Task: estimate the HSE06 hybrid DFT result for Sn$_{3}$O$_{4}$ (P2$_{1}$/c).
Answer: computed width of the largest electronic gap close to E$_{F}$ 2.485 eV and computed E$_{LUMO}$ − E$_{HOMO}$ 2.485 eV
In experiments on Sn3O4 (P21/c), the band gap is 2.61 eV (nanostructure, diffuse reflectance).